Computed values

Heusler GaCo₂Fe ([111] axis strained by +1.5%, remaining dimensions unchanged) was studied in rSCAN, where its net magnetic moment μ equals 1.3 μB per atom. As measured, unstrained GaCo2Fe (Fm-3m) has a saturation moment per atom of 1.292 μB.

MnPd2Pb (Fm-3m) was studied in TM, where its net magnetic moment μ equals 1.1 μB per atom.